Ac2S2Te (P-3m1)
functional: DFT (PBEsol)
lattice constant a: 4.845 Å
lattice constant c: 7.887 Å
density: 6.687 g/cm³
mean distance to the nearest neighbour: 3.020 Å

NiAgPd₂In₂ (P3m1)
functional: DFT (r2SCAN)
lattice constant a: 4.492 Å
lattice constant c: 5.567 Å
density: 10.40 g/cm³
mean distance to the nearest neighbour: 2.691 Å
shortest distance from Ag to its first shell of neighbours: 2.734 Å
longest distance from Ag to its first shell of neighbours: 3.146 Å

Ca₃MgB₁₆ (Pm)
functional: DFT (PBEsol)
lattice constant a: 5.385 Å
lattice constant b: 4.375 Å
lattice constant c: 8.047 Å
density: 2.781 g/cm³
mean distance to the nearest neighbour: 1.877 Å
β of the conventional cell: 90.47 °

MgCd2Zn4Te7 (R3m), at 1 GPa
functional: hybrid DFT (HSE06)
lattice constant a: 4.418 Å
lattice constant c: 76.28 Å
density: 5.424 g/cm³
mean distance to the nearest neighbour: 2.676 Å
shortest distance from Te to its first shell of neighbours: 2.640 Å
longest distance from Te to its first shell of neighbours: 2.808 Å

Rb₂MgIBr₃ (Immm)
functional: hybrid DFT (HSE06)
lattice constant a: 5.403 Å
lattice constant b: 5.788 Å
lattice constant c: 17.08 Å
density: 3.494 g/cm³
mean distance to the nearest neighbour: 2.912 Å
shortest distance from I to its first shell of neighbours: 2.894 Å

VHfTaSe₆ (R3)
functional: rev-vdW-DF2
lattice constant a: 6.151 Å
lattice constant c: 18.44 Å
density: 7.293 g/cm³
mean distance to the nearest neighbour: 2.570 Å

HfTiTa2Si8 (P2)
functional: DFT (r2SCAN)
lattice constant a: 4.855 Å
lattice constant b: 8.403 Å
lattice constant c: 4.955 Å
density: 7.652 g/cm³
mean distance to the nearest neighbour: 2.555 Å
β of the conventional cell: 119.2 °

Sr2PdLiAs2 (P-6m2)
functional: DFT (r2SCAN)
lattice constant a: 4.351 Å
lattice constant c: 8.641 Å
density: 5.139 g/cm³
mean distance to the nearest neighbour: 2.771 Å
shortest distance from As to its first shell of neighbours: 2.512 Å
longest distance from As to its first shell of neighbours: 2.512 Å

ordered WSe₀.₅Te₁.₅ (Pm)
functional: r²SCAN+D3(BJ)
lattice constant a: 6.257 Å
lattice constant b: 3.431 Å
lattice constant c: 7.068 Å
density: 9.079 g/cm³
mean distance to the nearest neighbour: 2.652 Å
β of the conventional cell: 90.92 °

LiS₈ (Cm), at 3 GPa
functional: DFT (r2SCAN)
lattice constant a: 10.03 Å
lattice constant b: 7.380 Å
lattice constant c: 6.054 Å
density: 2.455 g/cm³
mean distance to the nearest neighbour: 1.950 Å
shortest distance from S to its first shell of neighbours: 1.875 Å

SrZrSe3 (Pnma), -1% uniaxial strain along [001]
functional: DFT (r2SCAN)
lattice constant a: 9.090 Å
lattice constant b: 3.994 Å
lattice constant c: 14.43 Å
density: 5.272 g/cm³
mean distance to the nearest neighbour: 2.750 Å
shortest distance from Sr to its first shell of neighbours: 3.165 Å

W₃Pd₂ (I4/mmm)
functional: DFT (r2SCAN)
lattice constant a: 2.697 Å
lattice constant c: 21.03 Å
density: 16.60 g/cm³
mean distance to the nearest neighbour: 2.697 Å
shortest distance from Pd to its first shell of neighbours: 2.697 Å
longest distance from Pd to its first shell of neighbours: 2.839 Å

Ag2AlGaSe4 (I-4), +0.8% biaxial strain in the (001) plane
functional: DFT (r2SCAN)
lattice constant a: 6.053 Å
lattice constant c: 10.83 Å
density: 5.259 g/cm³
mean distance to the nearest neighbour: 2.469 Å
shortest distance from Ga to its first shell of neighbours: 2.423 Å
longest distance from Ga to its first shell of neighbours: 2.423 Å

scandium orthoniobate (ScNbO₄) (Cmmm), uniaxial [100] strain of +1.6%
functional: DFT (PBEsol)
lattice constant a: 6.754 Å
lattice constant b: 6.838 Å
lattice constant c: 3.095 Å
density: 4.691 g/cm³
mean distance to the nearest neighbour: 2.002 Å
shortest distance from O to its first shell of neighbours: 1.969 Å

YGaI2Cl2 (P-1), -2% biaxial strain in the (001) plane
functional: r²SCAN+rVV10
lattice constant a: 7.656 Å
lattice constant b: 7.878 Å
lattice constant c: 8.372 Å
density: 3.918 g/cm³
mean distance to the nearest neighbour: 2.809 Å
shortest distance from Ga to its first shell of neighbours: 2.938 Å

C₇H₁₃Cl₂N (P2₁2₁2₁)
functional: r²SCAN+D3(BJ)
lattice constant a: 7.997 Å
lattice constant b: 9.357 Å
lattice constant c: 11.29 Å
density: 1.432 g/cm³
mean distance to the nearest neighbour: 1.155 Å
shortest distance from N to its first shell of neighbours: 1.060 Å
observed: a = 8.312, b = 9.493, c = 11.608 Å (293 K, diffraction, on the paper's own axes)